DFT results

We ran PBEsol on barringerite (Fe$_{2}$P) (spins ferromagnetic) and found that its DOS within ~0.2 eV of E$_{F}$ is 1.138 states/eV per atom, its DOS spin polarization near E$_{F}$ is -43.26 % and its maximum spin magnetic moment on a single atom is 2.063 μB. Measurements on Fe2P (P-62m) find an ordered moment of 0.92 μB (single crystal, for Fe, 77 K, polarized neutron diffraction at liquid-nitrogen temperature).

When Ti$_{3}$ZrO$_{8}$ (P2) (+1.6% uniaxial strain along [001], other dimensions held) is calculated with PBEsol, the harmonic mean of the directional hole effective masses is 1.937 m0, the strain-induced change in total energy is 2.863 meV atom⁻¹ and the axial stress under uniaxial loading (tensile positive) is 5.358 GPa.

We ran PET-OMat-S (machine-learned potential) on Sn$_{2}$Ge$_{3}$ (R$\bar{3}$m) (+0.8% biaxial strain in the (0001) plane) and found that its volume is 29.2 A^3/atom.

When NbMnB (P-62m) is calculated with PET-OMat-S (machine-learned potential), the bulk modulus is 257 GPa.